Calculated properties

At the PBEsol level, HgZnSTe [P3m1] shows an elastic constant C44 of 13.47 GPa, a Poisson's ratio (Hill average) of 0.371, a longitudinal speed of sound in a polycrystal of 3.206 km/s, a transverse speed of sound in a polycrystal of 1.453 km/s and an elastic Debye temperature of 163.6 K.
According to MACE-MPA-0 (machine-learned potential), TaNbC [P-3m1] has an elastic constant C44 of 81.85 GPa, a Poisson's ratio (Hill average) of 0.323, a longitudinal speed of sound in a polycrystal of 5.928 km/s, a transverse speed of sound in a polycrystal of 3.034 km/s and an elastic Debye temperature of 420.7 K.
According to PBE, face-centered cubic Ir has an elastic constant C44 of 259.3 GPa, a Poisson's ratio (Hill average) of 0.235, a longitudinal speed of sound in a polycrystal of 5.414 km/s, a transverse speed of sound in a polycrystal of 3.186 km/s and an elastic Debye temperature of 431.4 K. When it is measured, the C44 is 256 GPa (fcc, 298 K), the Poisson's ratio is 0.26, the longitudinal speed of sound is 5.444 km/s (298 K, quasi-isotropic), the transverse speed of sound is 3.05 km/s (fcc) and the Debye temperature is 420 K (calorimetric, fit of specific heat).
According to PBE, Rh [Fm-3m] has an elastic constant C44 of 179.1 GPa, a Poisson's ratio (Hill average) of 0.255, a longitudinal speed of sound in a polycrystal of 6.108 km/s, a transverse speed of sound in a polycrystal of 3.505 km/s and an elastic Debye temperature of 479.1 K. In the lab, it shows a C44 of 184 GPa (single crystal), a Poisson's ratio of 0.27, a longitudinal speed of sound of 6190 m/s, a transverse speed of sound of 3470 m/s and a Debye temperature of 480 K (low-temperature value).
According to r2SCAN+rVV10, ilmenite-type MnNiO₃ [R3̄] has an elastic constant C44 of 114.6 GPa, a largest spin moment on one atom of 2.410 μB, a Poisson's ratio (Hill average) of 0.279, a longitudinal speed of sound in a polycrystal of 8.007 km/s, a transverse speed of sound in a polycrystal of 4.430 km/s and an elastic Debye temperature of 700.9 K. Measurements on it find an ordered moment of 2.2 μB (for Mn, neutron diffraction).
According to PET-OMat-S+D3(BJ) (machine-learned potential), ZnSiN₂ [R3m] has an elastic constant C44 of 76.86 GPa.
According to GFN1-xTB (tight binding), moissanite-6H (SiC) has an elastic constant C44 of 116.3 GPa. When it is measured, the C44 is 169 GPa (6H, single crystal).
According to PET-MAD-S 1.6 (machine-learned potential), Mg₂AsBr [R3m] has an elastic constant C44 of 10.04 GPa, a Poisson's ratio (Hill average) of 0.314, a longitudinal speed of sound in a polycrystal of 3.978 km/s, a transverse speed of sound in a polycrystal of 2.073 km/s and an elastic Debye temperature of 225.5 K.
At the PET-OMat-S (machine-learned potential) level, Mg₅HgS₆ [P3m1] shows an elastic constant C44 of 18.01 GPa, a Poisson's ratio (Hill average) of 0.345, a longitudinal speed of sound in a polycrystal of 5.109 km/s, a transverse speed of sound in a polycrystal of 2.488 km/s and an elastic Debye temperature of 289.6 K.
According to SevenNet-l3i5 (machine-learned potential), FeCo₃Si₄ [R3] has an elastic constant C44 of 68.61 GPa.
At the MACE-MPA-0 (machine-learned potential) level, YSc2InN4 [P4mm] shows an elastic constant C44 of 126.2 GPa.
According to RPBE, NbN [Fm-3m] has an elastic constant C44 of 72.24 GPa. In experiments on it, the C44 is 117 GPa (295 K, neutron scattering).